Compound; Symmetry; System; Functional; Remark; Result; lab value
Mg2Rh5GeB2; P4/mbm, tetragonal; -; r2SCAN meta-GGA; -; "elongation of the equilibrium crystal habit 1.07; flatness of the equilibrium crystal shape 1; proportion of the equilibrium particle surface occupied by the dominant facet type 31 %; average surface energy γ_avg of the Wulff particle 1.939 J/m²; formation energy of a 5 nm nanoparticle -0.488 eV atom⁻¹; sphericity of the equilibrium crystal shape 0.95"; -
ThFe2Ge2; I4/mmm; (103) surface, no spin; r2SCAN meta-GGA; -; surface energy σ 1.5 J/m²; -
AlAsO3; R-3, rhombohedral; -; r2SCAN+D4; -; net spin moment 0.0 μB per atom; -
(11-22) Pd7B3 surface; P6_3mc, hexagonal; -; r2SCAN meta-GGA; -; surface energy σ 1.6 J/m²; -
Hg2CdTe3; Cc, monoclinic; native cadmium interstitial; the study of a defect (r2SCAN+rVV10, against HSE06's band edges); -; "E_f(defect) at E_F = (E_V + E_C)/2 for the most favorable chemical potentials 0.80 eV; energy to form the interstitial from its elemental reservoir at a mid-gap Fermi level 0.09 eV"; -
Hf2Te; P4/nmm, tetragonal; -; r2SCAN+rVV10; -; "shear modulus G 39 GPa; tensile modulus 93 GPa"; -
(1 0 0) K2Pb2O3 surface; I2_13, cubic; alternative slab cut; r2SCAN+rVV10; -; surface energy σ 0.7 J/m²; -
Li4AlZrSi2O8(PO4); Cc; -; r2SCAN meta-GGA; -; average volume per atom 11 Å^3/atom; -
Na4MgSi2Se6; C2; -; HSE06 hybrid DFT; -; "theoretical smallest direct band-gap energy E_g,dir 3.79 eV; theoretical E_g (with SOC) 3.71 eV"; band gap 2.85 eV (UV-vis-NIR diffuse reflectance)
B-phase VO2; -; -; HSE06 hybrid DFT; the magnetic order is undecided; "maximum atomic magnetic moment μ_max 0.80 μB; μ_0M_s 0.00 T; energy gain of the FM state over the most stable alternative spin configuration -1 meV per magnetic atom"; -
Cu2SnSe2S; Cmc21; -; DFT (PBEsol); -; "shear modulus G 25 GPa; tensile modulus 67 GPa"; -
MgZnO2; P3m1, trigonal; -; r2SCAN+rVV10; -; enthalpy of formation -2.3 eV atom⁻¹; -
MgZnSe2; Pmn2_1, orthorhombic; -; HSEsol; -; net spin moment 0.0 μB per atom; -
Ba3Rh2Zn7; I4/mmm, tetragonal; -; r2SCAN meta-GGA; -; "shear modulus G 16 GPa; tensile modulus 42 GPa"; -
(11-20) ZnAlSbTe surface; R3m, rhombohedral; against: water; r2SCAN+rVV10; -; "semilocal ionisation potential IP = E_vac − E_V 5.15 eV; electron affinity at the semilocal level 3.52 eV"; -
BeO; F-43m; -; r2SCAN's harmonic phonons, and in part a learned potential's expansion of a structure that it relaxed and DFT didn't; -; "zero-point renormalization of the band gap (r2SCAN phonons) -730 meV; band-gap shift ΔE_g at 300 K from the static-lattice value, using r2SCAN phonons -761 meV; band gap temperature coefficient near 300 K (r2SCAN phonons) -0.291 meV/K"; -